1. RhAuIn4, (101) slab, around 7 Å thick, {111} surface in the parent cubic setting, substitutional Tl on the outermost In sites: DFT-LDA vacuum work function 4.12 eV
2. monoclinic Rh4NiZn (space group C2/m, #12), (010) surface plane, 11.8-Å-thick slab: HSE06 hybrid DFT vacuum work function 4.18 eV
3. CaYPd4Al2 (space group P-6m2), (11-20) surface, 10.8 Å film: HSE12s vacuum work function 3.74 eV
4. heterogenite (HCoO2) (space group R-3m, #166), (10-10) surface plane, 4.9-Å-thick slab: r²SCAN+rVV10 vacuum work function 6.49 eV
5. hexagonal GdPdSb (space group P6_3mc, #186), (10-10) surface plane, 15.8-Å-thick slab: HSE06 hybrid DFT vacuum work function 4.35 eV
6. Mg4ScZn5 (space group P4/mmm), (101) surface, 12.8 Å film: HISS vacuum work function 3.86 eV
7. rhombohedral BaSrPtZn (space group R3m, #160), (11-20) surface plane, 4.4-Å-thick slab: r²SCAN+SOC vacuum work function 2.51 eV
8. tetragonal Bi2CuO4 (space group I4/mmm, #139), (100) surface plane, 3.9-Å-thick slab: DFT (PBEsol) vacuum work function 4.80 eV; vs observed: Bi2CuO4 (P4/ncc): work function 5.79 eV (film, UPS secondary-electron cutoff)
9. monoclinic PtSeTe (space group P2_1/m, #11), (010) surface plane, 5.9-Å-thick slab: r2SCAN meta-GGA vacuum work function 5.22 eV
10. tetragonal Ta3Mo (space group I4/mmm, #139), (100) surface plane, 9.2-Å-thick slab: r2SCAN meta-GGA vacuum work function 4.74 eV
11. Zr2TaGe2 (space group P4/mbm), (100) surface, 10.4 Å film: DFT (PBEsol) vacuum work function 3.87 eV
12. tetragonal Au4Cu (space group I4/mmm, #139), (101) surface plane, 11.3-Å-thick slab: HSE06 hybrid DFT vacuum work function 4.91 eV
13. MgAgCu2, (100) slab, t_film ≈ 10 Å, surface ∥ parent {110}_tet, Pd replacing the outermost Ag: r2SCAN meta-GGA (remark: doubtful) vacuum work function 4.05 eV
14. trigonal Hf2Pd3In (space group P-3m1, #164), (10-10) surface plane, 4.0-Å-thick slab: DFT (PBEsol) vacuum work function 4.06 eV
15. Ca2Ni3CuSi2 (space group P3m1), (11-20) surface, 6.0 Å film: DFT (PBEsol) vacuum work function 3.88 eV
16. tetragonal Cu8Al (space group I4/mmm, #139), (100) surface plane, 7.6-Å-thick slab: r2SCAN meta-GGA vacuum work function 4.49 eV
17. tetragonal YAg8 (space group I4/mmm, #139), (101) surface plane, 7.6-Å-thick slab: r2SCAN meta-GGA vacuum work function 3.97 eV
18. Ir2ZnAl, (110) slab, with a thickness of about 13 Å: HISS vacuum work function 4.95 eV
19. tetragonal ScRuNiSi2 (space group I-4m2, #119), (100) surface plane, 11.5-Å-thick slab: optPBE-vdW vacuum work function 4.60 eV
20. monoclinic PdAuCu3 (space group C2/c, #15), (001) surface plane, 8.7-Å-thick slab: WC vacuum work function 5.00 eV
21. TiHfNbC3 (space group I4mm), (110) surface, 4.5 Å film: DFT (PBEsol) vacuum work function 3.45 eV
22. tetragonal LaTa2Fe3 (space group P4/mmm, #123), (110) surface plane, 4.3-Å-thick slab: AM05 vacuum work function 2.84 eV
23. triclinic ordered TiTa0.5Nb1.5 (space group P-1, #2), (010) surface plane, 16.0-Å-thick slab: DFT (PBEsol) vacuum work function 3.74 eV
24. cubic Mn3Rh (space group Pm-3m, #221), (111) surface plane, 10.3-Å-thick slab: DFT (PBEsol) (remark: doubtful) vacuum work function 5.16 eV